Bi2 Ca1 Mn2 [P21/m] / GGA-PBEsol (remark: not the ground state) / V/N 23.5 Å³/atom
Ag3 S1 Se3 Ta1 [R3m] / DFT-LDA (remark: without LO-TO splitting) / highest phonon wavenumber at q = 0 (without LO–TO splitting) 381 cm⁻¹
zinc-blende mercury(II) telluride, biaxial ε_∥ = -1.5%, (001) plane / r²SCAN (remark: without LO-TO splitting) / highest phonon wavenumber at q = 0 (without LO–TO splitting) 106 cm⁻¹; vs measured: HgTe (zinc blende, F-43m): highest zone-centre phonon = 116 cm⁻¹ (film, 1.5 K, resonant Raman scattering)
Al5 Cu2 Rh3 [P4/mmm] / r²SCAN / ΔH_f -0.80 eV/atom
Ga1 Rh1 Ru1 Zr1 [F-43m] / DFT-LDA / V/N 14.8 Å³/atom
Al1 Hg1 Sc1 Zn1 [F-43m] / PET-OMAD-S (machine-learned potential) (remark: without LO-TO splitting) / highest phonon wavenumber at q = 0 (without LO–TO splitting) 200 cm⁻¹
S1 Ti2 [P63/mmc], cell parameters taken from Zr2S / AM05 / DOS near E_F (about ±0.2 eV) 0.997 states/eV per atom
Mg2GaSbN4 [Pmn21] / GGA-PBEsol (remark: doubtful) / directionally averaged hole effective mass (harmonic mean) 0.574 mₑ
tetragonal lead(II) titanate / r²SCAN / V/N 13.0 Å³/atom; vs measured: volume = 12.62 Å³/atom (298 K, diffraction)
Ba1 F1 Ni1 P1 [P4/nmm], (001) plane strained biaxially by +1.6%, remaining dimensions unchanged / HSE / computed E_gap 0.00 eV
Mg4 S1 Se3 [Pm-3m] / vdW-DF2 / V/N 21.1 Å³/atom
Li1 S1 Te1 Y1 [P3m1] / GGA-PBEsol / computed minimum vertical band gap 2.360 eV
As2 Hg3 In3 P1 Se3 [Cm] / HISS+SOC / V/N 27.6 Å³/atom
CdLaY [Cmcm] / r²SCAN (remark: doubtful) / orientationally averaged unscreened plasma frequency 2.475 eV / product of resistivity and electron mean free path, averaged over directions 27.69 10⁻¹⁶ Ω m²
copper(II) metavanadate [P-1] / HSE / V/N 13.1 Å³/atom
Cs3 F1 H2 [Immm], biaxial ε_∥ = +0.75%, (001) plane / PBEsol+D3(BJ) / V/N 27.3 Å³/atom
Ni3 Pb1 [Pm-3m] / GGA-PBEsol / DOS near E_F (about ±0.2 eV) 0.715 states/eV per atom / mean magnitude of the group velocity on the Fermi surface 1.355 10⁵ m/s
As1 B4 P2 Sb1 [P-4m2] / mBJ / electron effective mass 0.34 mₑ
As4 Ga3 In2 Sb1 [R3m] / PET-MAD-S 1.6 (machine-learned potential) (remark: without LO-TO splitting) / highest phonon wavenumber at q = 0 (without LO–TO splitting) 263 cm⁻¹
In3Ga2As2Bi3 [R3m] / GGA-PBEsol / lowest Γ-point phonon frequency excluding acoustic modes (imaginary reported as negative) 20.41 cm⁻¹
cubic Hf3N4 [I-43d], +1.5% uniaxial strain along [110] / PET-OMAD-S (machine-learned potential) / energy relative to the unstrained structure 2.352 meV atom⁻¹ / stress along the uniaxial loading direction (positive for tension) 4.680 GPa
Bi2 Ca1 Zr1 [R-3m], ε_[1-100] = -2.4%, uniaxial / GGA-PBEsol (remark: without LO-TO splitting) / highest phonon wavenumber at q = 0 (without LO–TO splitting) 185 cm⁻¹
Ag7Sn [Fm-3m] / N12 (remark: without LO-TO splitting) / highest phonon wavenumber at q = 0 (without LO–TO splitting) 166 cm⁻¹
Al1 Ga1 N2 [P-4m2], (001) plane strained biaxially by +1.6%, remaining dimensions unchanged / QSGW (remark: doubtful: the differences between the cells may be largely numerical noise or rounding) / computed E_gap 4.68 eV